DFT results

r2SCAN gives Al₂SeSn in I4̄2d an average volume per atom of 27 Å3/atom.
r2SCAN predicts that Y5Ir2 in C2/c has an average volume per atom of 26 Å3/atom.
r2SCAN predicts that Ca8CrNb7O24(O2)4 in P1 has an average volume per atom of 14 Å3/atom.
r2SCAN gives BNiV in Cmcm an average volume per atom of 9 Å3/atom.
r2SCAN gives CoNiZr in Imma an average volume per atom of 14 Å3/atom.
r2SCAN gives BNV₂ in Cmcm an average volume per atom of 9 Å3/atom.
r2SCAN gives GeSe₃Tl₂ in P1̄ an average volume per atom of 31 Å3/atom.
r2SCAN predicts that spinel Al₂S₄Zn has an average volume per atom of 18 Å3/atom. Experiment gives it a volume of 17.88 Å³/atom (diffraction).
r2SCAN predicts that spinel GeMg₂O₄ has an average volume per atom of 10 Å3/atom. In the lab, it shows a volume of 10.01 Å³/atom (diffraction).
r2SCAN+rVV10 predicts that Se₂TeZn₃ in Cc has an average volume per atom of 24 Å3/atom.
r2SCAN+U predicts that scheelite-type BaMoO₄ has an average volume per atom of 17 Å3/atom. Measurements on it find a volume of 16.67 Å³/atom (298 K, diffraction).
HSE06 gives BaK₂MgO₈P₂ in P3̄m1 an average volume per atom of 13 Å3/atom.